DFT results

Ni; RPBE; single-crystal elastic constant C12 145.4 GPa; single-crystal elastic constant C44 124.4 GPa; maximum local spin moment 0.695 μ_B; Poisson's ratio (Hill) 0.288; longitudinal sound velocity vl (polycrystalline) 5.895 km s⁻¹; transverse elastic wave velocity in the polycrystal 3.216 km s⁻¹; vs experiment: C12 = 150 GPa (rounded values), C44 = 122 GPa (single crystal, 298 K, zero magnetic field), ordered moment = 0.6 μB (for Ni, reduced to saturation at 0 K), Poisson's ratio = 0.31 (293 K), longitudinal speed of sound = 6040 m/s, or 6.04 km/s (298 K), transverse speed of sound = 2.96 km/s (293 K, isotropic solid)
BaSrSnTiO6 [#216], under 5 GPa; PBEsol; static dielectric constant 34
CdHgPCl [#25], biaxially strained by +2.4% in the (010) plane, cell otherwise fixed; PBE; electron band mass 0.19 m0
PbCdS2 [#8]; PBEsol; calculated lowest direct band-gap energy E_dir 1.365 eV
SiSn [#216]; PBE; calculated E_gap 0.4 eV
Cd4SSe2Te [P3m1]; PET-OMat-S (machine-learned potential); bulk modulus K 43 GPa
TeCl2 [#136]; rev-vdW-DF2; volume 38 Å³ per atom
TaSe2 [#194]; PBE+D3(BJ); ρ × λ parallel to the c axis 35.85 10⁻¹⁶ Ω m²